[r²SCAN] ScRhPd4H4 in Cmmm: atomic volume = 10 A^3/atom
[r²SCAN] γ-MgH2 in Pbcn: atomic volume = 10 A^3/atom; vs lab value: MgH2 (P42/mnm): volume = 10.27 Å³/atom (diffraction)
[r²SCAN] CaBaH3 in Pm-3m, no. 221: atomic volume = 18 A^3/atom
[r²SCAN+rVV10] ZrCaF6 in R-3, no. 148: atomic volume = 16 A^3/atom